| Formula | Space group | System | Method | Remark | Result | experiment |
|---|---|---|---|---|---|---|
| TiO$_2$ | P3$_1$21, no. 152 | under uniaxial strain of +1% in the [11-20] direction | PBE0 | - | calculated band gap 5.82 eV | unstrained TiO2 (anatase, I41/amd): band gap 3.2 eV (bulk value) |
| RbLiS$_2$ | P3m1, no. 156 | - | DFT (LDA) | - | hole mass (harmonic mean over directions) 0.904 m_e | - |
| B2 OsSi | - | [110], [001] shear strain component = +1.5% | optB88-vdW | - | lowest optical phonon at the zone centre (negative if imaginary) 200.4 cm⁻¹ | - |
| ScSnGeSbSe$_5$ | P3m1, no. 156 | biaxially strained by -1% in the (0001) plane | r2SCAN0 | doubtful: it includes the strain energy of another functional's geometry | energy relative to the unstrained cell -3.629 meV/atom | - |
| Hf$_2$SeTe$_3$ | P3m1, no. 156 | - | rVV10 | - | bulk modulus 33 GPa | - |
| fcc Li | - | biaxially strained by +3% in the (111) plane | PW91 | - | volume 21.3 Å³ per atom | unstrained Li (Fm-3m): volume 21.35 Å³/atom (diffraction) |
| AgPd$_2$AuSb$_2$ | P3m1, no. 156 | - | MS2 | - | calculated band gap 0.00 eV | - |
| TlPbI$_3$ | Cmcm, no. 63 | - | DFT-PBE | - | formation energy -0.78 eV per atom | - |
| ScPb$_2$TaO$_6$ | Amm2, no. 38 | - | mBJ | doubtful | mean electron effective mass 2.25 electron masses | - |
| simple cubic Sb | - | - | r2SCAN+D4 | - | mean Fermi velocity 16.71 10⁵ m/s; shear modulus (Hill average) 27.87 GPa; Young's modulus (Hill average) 73.37 GPa; elastic constant C11 160.3 GPa; elastic constant C12 19.58 GPa; elastic constant C44 13.27 GPa | Sb (R-3m): shear modulus 19.719 GPa (wire), Young's modulus 78 GPa (293 K) |
| K2NiF4-type Rb$_2$MnF$_4$ | - | +1.5% biaxial strain in (001), no Poisson relaxation | DFT (LDA) | - | largest spin moment on one atom 4.784 μB | - |
| ScNbSn$_4$ | F222, no. 22 | - | DFT-PBEsol | - | volume 21.3 Å³ per atom | - |
| NiO | R-3m, no. 166 | +3% biaxial strain in (0001), no Poisson relaxation | DFT-PBE | - | net magnetic moment 0.00 μB per atom | - |
| ZrTi$_6$PtSi$_8$ | Pm, no. 6 | at 2.5 gigapascals | DFT-PBEsol | - | volume 14.6 Å³ per atom | - |
| MnCoSe | F-43m | on the lattice of MnCoTe | DFT-PBEsol | - | mean distance to the nearest neighbour 2.498 Å; mean distance from the Se site to its 4 nearest neighbours 2.498 Å | - |
| In4Ga3PAs6 | R3m | -1% uniaxial strain along [0001] | DFT-PBE | - | mean transverse strain 0.222 % | - |